First-principles data

r2SCAN run on Mo4AlN5 (space group No. 63) finished: crystallographic density D_x = 8.12 g/cm³, signed distance to the hull of all other phases (positive above) = 307 meV per atom, energy of cohesion = 5.46 eV/atom, N(E_F) = 0.40 per eV per atom
r2SCAN run on Be8Pd7Fe (space group No. 227) finished: bulk modulus B = 177 GPa
r2SCAN+rVV10 run on PtCaO3 (space group No. 63) finished: net spin moment = 0.0 μ_B/atom
r2SCAN+rVV10 run on Tl2Sb2Te (space group No. 166) finished: ΔH_f = -0.2 eV/atom
r2SCAN run on Y3O4 (space group No. 14) finished: ΔH_f = -3.6 eV/atom
r2SCAN run on Zn3Hf(010) surface (space group No. 63) finished: workfunction = 4.6 eV
HSE06 run on OII-HfO2 finished: calculated smallest valence-to-conduction band separation at the same k-point = 4.98 eV, calculated band-gap energy (incl. SOC) = 4.92 eV [expt.: HfO2 (monoclinic, P21/c): smallest direct gap = 5.61 eV (powder, 300 K, diffuse reflectance); HfO2 (phase not stated): band gap = 5.8 eV (approximate value)]
r2SCAN run on NbWCo2 (space group R3m) finished: ΔH_f = 0.0 eV/atom
HSE06 run on Cd4TeSe3 (space group No. 160) finished: calculated band gap = 0.9 eV
r2SCAN+DMFT at 600 K with a fixed double counting, paramagnetic run on Ti2C (space group No. 164), double counting: fixed, bands: r2scan, kelvin: 600 finished: DMFT-calculated electronic gap of the paramagnet = 0.0 eV, effective mass enhancement from dynamical mean-field theory = 1.12, largest long-time local moment (z component, paramagnetic DMFT) = 0.10 Bohr magnetons, maximum instantaneous local moment along a single axis (DMFT) = 1.54 Bohr magnetons
r2SCAN run on VScGe (space group No. 139) finished: bulk modulus B = 98 GPa
r2SCAN+rVV10 run on TaGaPtTe5 (space group No. 164) (remark: the magnetic order is undecided) finished: highest magnetic moment on any atom = 0.37 Bohr magnetons, J_s = 0.00 T, abs(P(E_F)) = 0.00 %, energetic preference for ferromagnetism over the lowest-lying alternative ordering = 0.0 meV per magnetic atom
r2SCAN+U run on V2Fe3CoO10 (space group No. 14) finished: bulk modulus B = 101 GPa
r2SCAN run on CdTeO2F2(332) surface (space group No. 109) finished: surface energy γ = 0.4 J/m^2
PBEsol run on Ti4RhN3 (space group No. 194) finished: crystallographic density D_x = 6.55 g/cm³, signed distance to the hull of all other phases (positive above) = 63 meV per atom, N(E_F) = 0.42 per eV per atom
r2SCAN+rVV10 run on BeNO3F (space group No. 146) finished: ΔH_f = -1.5 eV/atom
PBEsol+DMFT at 600 K, paramagnetic run on Cu3V4O12 (space group Im-3) finished: effective mass enhancement from dynamical mean-field theory = 2.53, Sommerfeld parameter γ per f.u. in dynamical mean-field theory (DMFT) = 54.1 mJ/(mol K²), maximum instantaneous local moment along a single axis (DMFT) = 1.49 Bohr magnetons, largest long-time local moment (z component, paramagnetic DMFT) = 0.52 Bohr magnetons, DMFT-calculated electronic gap of the paramagnet = 0.0 eV
r2SCAN run on In7MgNa2(112) surface (space group No. 115) finished: surface energy γ = 0.5 J/m^2
r2SCAN+rVV10 run on SnBiCl5 (space group No. 2) finished: crystallographic density D_x = 4.61 g/cm³, signed distance to the hull of all other phases (positive above) = -6 meV per atom, energy of cohesion = 3.03 eV/atom
AFQMC on cohesion (against r2SCAN) run on CaLi4SeI4 (space group No. 156) finished: change in cohesive energy on going from DFT to auxiliary-field QMC = 0.11 eV/atom
r2SCAN run on scheelite VLuO4(114) surface finished: surface energy γ = 1.0 J/m^2
r2SCAN+rVV10 run on Mn3Cu2Te4 (space group No. 121) finished: bulk modulus B = 46 GPa
G0W0@HSE06 with spin-orbit coupling run on Au2CaSrAs2 (space group No. 58), start: HSE06 finished: class margin from G₀W₀ quasiparticle energies = 0.84 eV, E_inv (G0W0, negative for inverted bands) = -0.84 eV, lasting inversion energy from one-shot GW = -0.84 eV
r2SCAN run on Ni2FeV5 (space group No. 115) finished: shear modulus = 103 GPa, Young's modulus E = 262 GPa
r2SCAN run on KNaRuO4 (space group Pnna) finished: mean atomic volume = 14 Å³ per atom
r2SCAN run on AlNb3O6 (space group R3m) finished: ΔH_f = -2.7 eV/atom
r2SCAN run on Sc3LaO6 (space group No. 206) finished: crystallographic density D_x = 4.57 g/cm³, signed distance to the hull of all other phases (positive above) = 134 meV per atom, energy of cohesion = 7.02 eV/atom
r2SCAN run on GeO2 (space group No. 87) finished: bulk modulus B = 148 GPa [expt.: GeO2 (rutile, P42/mnm): bulk modulus = 265 GPa]
r2SCAN run on ZnLa2SrO5 (space group No. 130) finished: crystallographic density D_x = 6.26 g/cm³, signed distance to the hull of all other phases (positive above) = 28 meV per atom, energy of cohesion = 5.86 eV/atom
r2SCAN+rVV10 run on ScMoSbO6 (space group Pc) finished: crystallographic density D_x = 5.74 g/cm³, signed distance to the hull of all other phases (positive above) = 52 meV per atom, energy of cohesion = 5.76 eV/atom
r2SCAN run on Ga3Co2 (space group No. 123) finished: ΔH_f = -0.1 eV/atom
r2SCAN run on ZrAuTl (space group P63/mmc) finished: calculated band gap = 0.0 eV